DFT results

Within r2SCAN, a substitutional vanadium impurity at the tungsten site in C15 W2Hf (1 in every 16 substituted) is found to have a density of states within about 0.4 eV of the Fermi level of 0.447 states/eV per atom.
A sheet of O1-CoO2 (P-3m1) (3 layers) was studied in rev-vdW-DF2, where its calculated band gap equals 0.00 eV.
Within PBEsol, MnMg2B6 (C2/m, no. 12) is found to have a volume of 8.7 Å³/atom.
NbKS2 (P63/mmc, no. 194) was studied in PBEsol, where its formation energy equals -1.28 eV/atom.
Within PBE, WMoN2 (P3m1) is found to have a lattice constant a of 5.749 Å and a lattice constant c of 5.713 Å.
The (100) facet of ordered TiGe0.5Si1.5 (C2, no. 5) (4.2 Å thick film) was studied in r2SCAN, where its surface energy equals 1.49 J/m2.
Within r2SCAN+D4, a sheet of InGaS2 (P63mc) (3 layers) (remark: doubtful) is found to have an electron affinity of 5.17 eV.
Within PBE+D3, a 2D form of gamma-InSe (1 layer thick) is found to have an ionization potential of 5.98 eV.
Within PBE, a neutral zirconium-on-niobium antisite in NbZrO4 (P-4m2, no. 115) (24 atoms per supercell) is found to have a density of states within about 0.4 eV of the Fermi level of 0.424 states/eV per atom.
Within PBE, GeHfO4 (P63mc, no. 186) is found to have a calculated widest gap near the Fermi level of 4.485 eV and a calculated gap between filled and empty levels of 4.485 eV.
Within PBE, the (111) facet of gamma-Ni (4.0 Å thick film) is found to have a work function of 4.98 eV. Experimentally, it has a work function of 5.35 eV (fcc, (111) face).
Within PBE, the (100) surface of rutile VO2 (P42/mnm) (6.9 Å film) is found to have a work function of 5.78 eV. When VO2 (P21/c) is measured, the work function is 4.81 eV.
A substitutional indium impurity at the zinc site in wurtzite ZnSe (P63mc, no. 186) (1 in every 18 substituted) was studied in PBE (remark: doubtful), where its net spin moment of the cell equals 0.325 μB and its largest spin moment on one atom equals 0.133 μB.
PdPtSi2 (Pmc21, no. 26) (at a (010) biaxial strain of +2.4%, indices referred to the ordered structure's axes) was studied in PBEsol, where its density of states within about 0.4 eV of the Fermi level equals 0.244 states/eV per atom.
A 2D form of ordered Sb2S1.5Te1.5 was studied in r2SCAN, where its calculated widest gap near the Fermi level equals 1.034 eV and its calculated gap between filled and empty levels equals 1.034 eV.
Within PBEsol, the (010) facet of GaAl2P2As (Imm2, no. 44) (11.7 Å thick film) is found to have a mean distance to the nearest neighbour of 2.363 Å, a distance between the film's outermost nuclei of 10.21 Å and a shortest distance between two atoms of 2.331 Å.
Within LDA, a 2D form of As2SSe2 (Cm, no. 8) (1 layer thick) (remark: doubtful) is found to have an ionization potential of 5.23 eV.
Within LDA, a neutral As-on-Sb antisite (site 2 of 4) in In3Al3As2Sb4 (P3m1) (48-atom cell, from the pure elements) (remark: doubtful: it includes the strain energy of another functional's geometry) is found to have a formation energy of -0.14 eV.
Within revPBE, the (0001) facet of hexagonal close-packed Tc (17.6 Å thick film) (remark: doubtful: it includes the strain energy of another functional's geometry) is found to have a surface energy of 2.07 J/m2.
A neutral antimony vacancy (next to 4 Ga) in AlGa2Sb3 (I-4m2, no. 119) (-1% biaxial strain in the (001) plane, 30-atom supercell) was studied in HSE06 (remark: doubtful: the k-mesh, or the interpolation on it, may be too coarse), where its net spin moment of the cell equals 1 μB and its largest spin moment on one atom equals 0.063 μB.
Within PBEsol, the (11-20) facet of NbYN2S (P-6m2, no. 187) (3.6 Å thick film) is found to have a mean distance to the nearest neighbour of 2.086 Å, a distance between the film's outermost nuclei of 5.021 Å and a shortest distance between two atoms of 1.859 Å.
TiMo2 (Fmmm) was studied in EAM (force field), where its volume equals 16.2 Å³/atom.
Within PBEsol, Si6GeC3Sn2 (P1, no. 1) is found to have a formation energy of 0.37 eV/atom.
Within r2SCAN, orthorhombic KCNS is found to have a volume of 21.0 Å³/atom. When it is measured, the volume is 20.93 Å³/atom (diffraction).